DFT results

Within r2SCAN meta-GGA, Ni4AuIn [F-43m] is found to have a volume of 13.1 Å³ per atom.
VRuP [P-62m] was studied in r2SCAN meta-GGA, where its volume equals 13.2 Å³ per atom.
Au2 In1 Tb1 [Fm-3m] was studied in r2SCAN meta-GGA, where its volume equals 21.0 Å³ per atom. Measurements on Au2 In1 Tb1 (Fm-3m) find a volume of 20.65 Å³/atom (diffraction).
Within r2SCAN meta-GGA, Ag2 Mn1 Zn4 [Cmmm] is found to have a volume of 15.3 Å³ per atom.